crystal, symmetry, system, theory, remark, result, measured
rhombohedral SnSb₂Te₄, "R3̄m, rhombohedral", "W replacing Sb, 1 out of 8", DFT-HSE06, -, calculated widest gap near the Fermi level 0.377 eV; calculated gap between filled and empty levels 0.377 eV; net spin moment of the cell 3 μB; largest spin moment on one atom 2.143 μB, -
ilmenite cadmium metastannate, -, "Cu replacing Sn, 1 out of 8", DFT-HSE06, -, calculated widest gap near the Fermi level 1.763 eV; calculated gap between filled and empty levels 0.000 eV; net spin moment of the cell 1 μB; largest spin moment on one atom 0.823 μB, "undoped CdSnO3 (ilmenite, R-3): band gap = 3.07 eV"
Ga2B3N5, Cm, "Zn substituting for Ga (site 1 of 2), 1 in 6", vdW-DF-cx, -, calculated widest gap near the Fermi level 2.846 eV; calculated gap between filled and empty levels 0.000 eV, -
HgZn2S2Se, P3m1, "neutral Zn-on-Hg antisite (next to 1 S and 3 Se), 36-atom cell", PBE0, -, calculated widest gap near the Fermi level 1.788 eV; calculated gap between filled and empty levels 1.788 eV, -
monoclinic HgNaSe, "C2/m, monoclinic", "neutral Hg vacancy defect, supercell size: 24 atoms", DFT-HSE06, "doubtful: the cell, or its vacuum, may be too small for this result", calculated widest gap near the Fermi level 2.430 eV; calculated gap between filled and empty levels 2.430 eV, -
MgCd2SSe2, Cm, "Te substituting for Se (site 4 of 4), 1 in 12", HISS, -, calculated widest gap near the Fermi level 2.526 eV; calculated gap between filled and empty levels 2.526 eV, -
KNaAu2Se2, Amm2, "neutral Na interstitial, 24-atom cell", DFT-HSE06, -, calculated widest gap near the Fermi level 1.424 eV; calculated gap between filled and empty levels 0.000 eV, -
tetragonal Al₂CuAgTe₄, "I4̄, tetragonal", -, DFT-r2SCAN, -, calculated widest gap near the Fermi level 1.560 eV; calculated gap between filled and empty levels 1.560 eV, -
Mo2Se3Te, -, "S substituting for Se (site 2 of 3) in a sheet, 1 in 18", DFT-PBEsol, -, calculated widest gap near the Fermi level 1.396 eV; calculated gap between filled and empty levels 1.396 eV, -
tetragonal AlZn₂CuTe₄, "I4̄2m, tetragonal", -, DFT-HSE06, -, calculated widest gap near the Fermi level 2.149 eV; calculated gap between filled and empty levels 2.149 eV, -
monoclinic CrCuSrS₃, "P2₁/m, monoclinic", "neutral Cu self-interstitial, supercell size: 24 atoms", LC-ωPBE, doubtful, calculated widest gap near the Fermi level 3.685 eV, -
orthorhombic CuNa₂As, "Cmcm, orthorhombic", "neutral Cu vacancy defect, supercell size: 32 atoms", DFT-HSE06, "doubtful: a missing or small moment may come from starting with too little spin, or none", calculated widest gap near the Fermi level 0.890 eV; net spin moment of the cell 0.000 μB; largest spin moment on one atom 0.000 μB, -
B-tantala, -, "Ga replacing Ta, dopant: Ga, 12.5%", TM, doubtful, calculated widest gap near the Fermi level 2.131 eV, "undoped Ta2O5 (Amm2): band gap = 4.0 eV (powder, diffuse reflectance)"
stibnite antimony sulfide, -, -, vdW-DF-C09, -, calculated widest gap near the Fermi level 1.215 eV; calculated gap between filled and empty levels 1.215 eV, band gap = 1.7 eV (0 K)
monoclinic Ga₂Cd₃GeO₈, "Cm, monoclinic", -, TASK, -, calculated widest gap near the Fermi level 1.834 eV; calculated gap between filled and empty levels 1.834 eV, -
tetragonal NbCs₂SeCl₅, "I4mm, tetragonal", -, MS0, -, calculated widest gap near the Fermi level 1.974 eV; calculated gap between filled and empty levels 1.974 eV, -
hexagonal perovskite Nb₄Ba₅O₁₅, -, -, DFT (LDA), -, calculated widest gap near the Fermi level 2.664 eV; calculated gap between filled and empty levels 2.664 eV, band gap = 3.85 eV (layered perovskite)
orthorhombic Ga₃N₂P, "Imm2, orthorhombic", -, DFT-r2SCAN, -, calculated widest gap near the Fermi level 0.492 eV; calculated gap between filled and empty levels 0.492 eV, -
rhombohedral Cd₆MgS₃Te₄, "R3m, rhombohedral", "neutral Te-on-S antisite (site 1 of 3), supercell size: 42 atoms", r2SCAN+D3(BJ), -, calculated widest gap near the Fermi level 0.622 eV; calculated gap between filled and empty levels 0.622 eV, -
orthorhombic Sn₂CaO₄, "Imma, orthorhombic", -, DFT-r2SCAN, -, calculated widest gap near the Fermi level 1.843 eV; calculated gap between filled and empty levels 1.843 eV, -
orthorhombic MgBa₂As₂, "Cmc2₁, orthorhombic", -, optB88-vdW, -, calculated widest gap near the Fermi level 0.881 eV; calculated gap between filled and empty levels 0.881 eV, -
monoclinic Ge₈SSe₆Te, "Pm, monoclinic", "Bi replacing Ge (site 1 of 8), 1 out of 16", mTASK, -, calculated widest gap near the Fermi level 1.010 eV; calculated gap between filled and empty levels 0.000 eV, -
cubic indium(III) oxide, -, "Ru replacing In (site 1 of 2), 1 out of 16", DFT-r2SCAN, "doubtful: the run may have ended in a false, metastable or unconverged electronic or spin state", calculated widest gap near the Fermi level 1.278 eV; calculated gap between filled and empty levels 0.000 eV, "undoped In2O3 (cubic, Ia-3): band gap = 2.6 eV (indirect, forbidden)"
trigonal Fe₂HfSr₃O₉, "P3̄m1, trigonal", "Ru replacing Fe, 1 out of 6", r2SCAN+rVV10, -, calculated widest gap near the Fermi level 0.430 eV, -
M-type GdTaO4, C2/c, "La substituting for Ta, 1 in 4", DFT-HSE06, -, calculated widest gap near the Fermi level 3.352 eV; calculated gap between filled and empty levels 1.868 eV; net spin moment of the cell 26 μB; largest spin moment on one atom 6.930 μB, -
Cd4STe3, Pmm2, "Ga substituting for Cd (next to 4 Te), 1 in 16", DFT-HSE06, -, calculated widest gap near the Fermi level 1.182 eV; calculated gap between filled and empty levels 0.000 eV, -
monoclinic TiZrThO₆, "Cm, monoclinic", -, DFT-HSE06, -, calculated widest gap near the Fermi level 5.021 eV; calculated gap between filled and empty levels 5.021 eV, -
orthorhombic ordered Ga₀.₆Al₀.₄N, "Imm2, orthorhombic", "Pb replacing Ga (site 1 of 2), 1 out of 15", HSEsol, -, calculated widest gap near the Fermi level 2.123 eV; calculated gap between filled and empty levels 0.661 eV; net spin moment of the cell 1 μB; largest spin moment on one atom 0.194 μB, "Ga0.6Al0.4N (alloy, wurtzite, P63mc): band gap = 4.22 eV (film, 295 K, optical transmission)"
Sc2BiSbTe6, Cm, -, DFT (LDA), -, calculated widest gap near the Fermi level 0.831 eV; calculated gap between filled and empty levels 0.831 eV, -
orthorhombic Cu₃BaO₄, "Cmmm, orthorhombic", "Si replacing Cu (site 1 of 2), 1 out of 12", HSEsol, "doubtful: the moment doesn't fit the electron count, so bands are partly filled on this k-mesh", calculated widest gap near the Fermi level 1.584 eV; calculated gap between filled and empty levels 0.000 eV; net spin moment of the cell 3.249 μB; largest spin moment on one atom 0.630 μB, -
tetragonal TlKCl₂, "P4/mmm, tetragonal", "Rb replacing K, 1 out of 8", DFT-HSE06, -, calculated widest gap near the Fermi level 2.979 eV; calculated gap between filled and empty levels 2.979 eV, -
orthorhombic magnesium orthosilicate, "Cmc2₁, orthorhombic", "Pd replacing Si, dopant: Pd, 16.7%", DFT-HSE06, -, calculated widest gap near the Fermi level 3.429 eV; calculated gap between filled and empty levels 3.429 eV, "undoped Mg2SiO4 (forsterite, Pnma): band gap = 8.7 eV (300 K, normal-incidence specular reflectance)"